Computed values

[DFT (PBE)] Ni2PdCo [C2/m, monoclinic], -1% strain applied along the [100] axis: magnetic moment = 0.9 μB/atom
[DFT (PBEsol)] V2S5 [I4/mmm, tetragonal]: mean density of states in a window of roughly ±0.2 eV centred on E_F = 0.650 states/eV per atom
[AM05] AlGa2P3 [Cm, monoclinic]: average volume per atom = 21 Å³/atom
[MACE-MPA-0 (machine-learned potential)] NiGe [P213]: average volume per atom = 13 Å³/atom [experimental value: NiGe (Pnma): volume = 13.40 Å³/atom (diffraction)]
[DFT-LDA] SnMnTi2 [Fm-3m, cubic] (remark: doubtful): theoretical E_gap = 0.0 eV
[PET-OMAD-S (machine-learned potential)] ZnCdTe2 [P3m1, trigonal] (remark: without LO-TO splitting): highest-frequency Γ mode without LO–TO splitting = 176 cm^-1
[DFT-LDA] CoFeB [Fmmm, orthorhombic]: mean density of states in a window of roughly ±0.2 eV centred on E_F = 0.868 states/eV per atom, electron spin polarization in an energy window around E_F = -23.67 %, maximum atom-resolved spin moment = 1.830 μB
[DFT (PBE)] InAlGa2Sb4 [Pmm2, orthorhombic], +3% strain applied along the [010] axis: longest Ga bond length in the first coordination shell = 2.748 angstrom, mean transverse strain ε_trans = -0.768 %